Calculated properties

We ran r²SCAN on YNi3 intermetallic (R3m) and found that its magnetic moment is 0.16 Bohr magnetons per atom. In experiments on YNi3 (R-3m), the saturation moment per atom is 0.03 μB (magnetic measurement).
We ran r²SCAN on Cu28Zn12Ga11 intermetallic (R3m) and found that its modulus of elasticity in shear is 65 GPa and its modulus of elasticity is 166 GPa.
When PbCu12Zn6Ge5S24 (C2) is calculated with r2SCANh, the E_form is -0.59 eV atom⁻¹.
We ran r²SCAN on interstitial H in lithium hafnium oxide (Li2HfO3) (C2/c) and found that its H–host binding energy for a single guest atom is -2.84 eV, its V(host + one H atom) − V(host) is 6.5 Å^3 and its H-induced change in net cell magnetic moment (one atom added) is 1 μ_B.
We ran r²SCAN on Y2HfSnW2O12 (P2) and found that its modulus of elasticity in shear is 75 GPa and its modulus of elasticity is 193 GPa.
When the (100) surface of ScHfO3F (P21/c) is calculated with r2SCAN+rVV10, the ionization potential is 7.13 eV.
When lithium strontium gallium nitride (LiSrGaN2) (P2_1/c) is calculated with r²SCAN, the E_form is -0.74 eV atom⁻¹.
When interstitial H in Zn2Be8PoTe9 (Cm) is calculated with the study of a defect (r2SCAN+rVV10, against HSE06's band edges), the ΔEf of the defect at midgap under optimal growth conditions for its formation is 1.33 eV.
We ran r²SCAN on titanium sulfide (Ti3S4) (C2/m) and found that its E_form is -1.63 eV atom⁻¹.
When KTi2CO2 (P63/mmc) is calculated with r²SCAN, the E_form is -2.11 eV atom⁻¹.
We ran HSE06 on beryllium aluminum oxide (BeAl2O4) (Fd-3m) and found that its volume per atom is 8.1 Å3/atom. In experiments on BeAl2O4 (Pnma), the volume is 8.14 Å³/atom (diffraction).
When SiC (Pnnm) is calculated with r²SCAN, the volume per atom is 10.4 Å3/atom. In the lab, SiC (R3m) shows a volume of 10.33 Å³/atom (diffraction).